DFT results

## Sr<sub>4</sub>Au<sub>4</sub>BiSb<sub>3</sub> (P-43m)
PBEsol results
density of states within about 0.4 eV of the Fermi level: 0.121 states/eV per atom

## Sr<sub>2</sub>P<sub>2</sub>O<sub>2</sub>S<sub>3</sub> (C2/m)
r2SCAN results
remark: doubtful
electron effective mass: 0.39 electron masses

## MgYScNi<sub>2</sub> (I-4m2)
SevenNet-0 (machine-learned potential) results
elastic constant C44: 11.97 GPa
Poisson's ratio (Hill average): 0.409

## CuInBi (P63mc)
vdW-DF3-opt2 results
density of states within about 0.2 eV of the Fermi level: 0.478 states/eV per atom

## Na<sub>2</sub>CuTaS<sub>4</sub> (I-42m)
PET-OMat-S (machine-learned potential) results
remark: without LO-TO splitting
highest zone-center phonon: 412 cm⁻¹

## HfRu<sub>2</sub>P<sub>2</sub> (I4/mmm)
r2SCAN results
density: 10.16 g/cm³
mean distance to the nearest neighbour: 2.403 Å
lattice constant a: 3.957 Å
lattice constant c: 9.235 Å
mean distance from the Hf site to its 16 nearest neighbours: 3.022 Å

## CaMg<sub>2</sub>Al<sub>2</sub>N<sub>4</sub> (Cm)
PBEsol results
electron effective mass: 0.29 electron masses

## PSF3 (Pmn21)
rVV10 results
formation energy: -2.0 eV per atom

## Mn<sub>2</sub>RuC<sub>6</sub>P<sub>6</sub> (P-31m)
r2SCAN results
remark: not the ground state
density: 2.566 g/cm³
mean distance to the nearest neighbour: 1.764 Å
lattice constant a: 7.192 Å
mean distance from the P site to its first shell of neighbours: 1.604 Å

## MgSO<sub>4</sub> (anhydrous magnesium sulfate) (I-4), -0.5% [001] uniaxial strain
PBEsol results
remark: without LO-TO splitting
highest zone-center phonon: 1112 cm⁻¹
expt.: unstrained MgSO4 (Pnma): highest zone-centre phonon = 1256 cm⁻¹ (powder, Raman spectroscopy)

## ordered BaS<sub>0.25</sub>Se<sub>0.75</sub> (P4/mmm), keeping the Sr<sub>4</sub>SSe<sub>3</sub> lattice
HSE06 results
remark: without LO-TO splitting
highest zone-center phonon: 235 cm⁻¹

## Pd<sub>3</sub>CuZn<sub>2</sub> (P4/mmm)
LDA results
density of states within about 0.2 eV of the Fermi level: 0.271 states/eV per atom

## Ru<sub>2</sub>Cu<sub>3</sub> (I4/mmm)
PBEsol results
resistivity times mean free path, ρλ (in the basal plane): 4.226 10⁻¹⁶ Ω m²
resistivity times mean free path, ρλ (along c): 20.50 10⁻¹⁶ Ω m²
Poisson's ratio (Hill average): 0.374

## Mg2CdO3 (Immm)
r2SCAN results
remark: doubtful
lattice constant b: 4.069 Å
lattice constant c: 11.95 Å
mean distance from the Mg site to its first shell of neighbours: 1.922 Å

## Rb2NaAgTiSe4 (C222)
r2SCAN results
volume: 32 Å³ per atom

## ZnCu5 (P4/mmm)
r2SCAN results
phonon-limited resistivity at 300 K: 3 μΩ cm

## GaCl (gallium(I) chloride) (Cmcm)
LDA (VWN) results
remark: doubtful: the gap is so narrow that the bands may be crossed or inverted
calculated smallest direct gap: 0.255 eV

## Ba4AuZn (P4/mmm), on the lattice of Ba4CuZn
PET-OMat-S (machine-learned potential) results
remark: without LO-TO splitting
highest zone-center phonon: 100 cm⁻¹

## KBaV<sub>2</sub>O<sub>6</sub> (Fm-3m)
r2SCAN results
density: 5.416 g/cm³
mean distance to the nearest neighbour: 2.088 Å
lattice constant a: 7.714 Å
mean distance from the V site to its 6 nearest neighbours: 1.928 Å

## MgLu<sub>2</sub>SiO<sub>6</sub> (I4/m)
DSH results
calculated band gap: 7.0 eV

## WRhPtNi (I-4m2)
PBEsol results
resistivity times mean free path, ρλ (mean over directions): 9.888 10⁻¹⁶ Ω m²
resistivity times mean free path, ρλ (in the basal plane): 10.96 10⁻¹⁶ Ω m²
resistivity times mean free path, ρλ (along c): 8.270 10⁻¹⁶ Ω m²
Poisson's ratio (Hill average): 0.301
longitudinal speed of sound in a polycrystal: 5.466 km/s
transverse speed of sound in a polycrystal: 2.918 km/s

## Sc<sub>4</sub>As<sub>3</sub>Se (Pm-3m)
TPSS results
density of states within about 0.2 eV of the Fermi level: 0.229 states/eV per atom

## Cs<sub>3</sub>LaLu<sub>2</sub>S<sub>6</sub> (Cm)
PET-OMat-S (machine-learned potential) results
remark: without LO-TO splitting
highest zone-center phonon: 259 cm⁻¹

## Ca<sub>2</sub>VAsO<sub>7</sub> (Cm), -0.5% [100] uniaxial strain
mBEEF results
calculated band gap: 3.9 eV